Simulation summary

Eu5Ir3Pb2 (I213); PBE+U; net magnetic moment μ: 3.57 μ_B/atom
PtCo (Pm-3m, cubic); LAK; net magnetic moment μ: 1.26 μ_B/atom [measured: PtCo (P4/mmm): saturation moment per atom 1.2 μB (magnetization)]
CuGdLaO4 (I4mm, tetragonal); DFT (PBE); net magnetic moment μ: 0.99 μ_B/atom
ordered Co2Si0.75Ge0.25 (Pm, monoclinic); WC; net magnetic moment μ: 0.16 μ_B/atom
PdPtFe2 (I4/mmm, tetragonal); optB88-vdW; net magnetic moment μ: 1.66 μ_B/atom
CuNa2F4 (P2_1/c, monoclinic), under biaxial strain of +1.5% in the (100) plane; DFT (PBE); net magnetic moment μ: 0.14 μ_B/atom
NiCoSi (F-43m, cubic), at the lattice parameters of PtNiSi; r2SCAN meta-GGA; net magnetic moment μ: 0.74 μ_B/atom
Cu2MnZr (P4mm, tetragonal), at the lattice parameters of ZrTiCu2; DFT (PBEsol); net magnetic moment μ: 0.88 μ_B/atom
LiCoMoO4 (P4122); PBE+U; net magnetic moment μ: 0.29 μ_B/atom
ZrFe2PbO6 (R3, rhombohedral), +2% axial strain in the [0001] direction; r2SCAN meta-GGA; net magnetic moment μ: 0.00 μ_B/atom
Gd2O2Te (gadolinium oxytelluride) (I4/mmm, tetragonal), at the lattice parameters of La2O2Te; DFT (PBE); net magnetic moment μ: 2.80 μ_B/atom
PbCr2Nb2O9 (Cmc21); r2SCAN meta-GGA; net magnetic moment μ: 0.43 μ_B/atom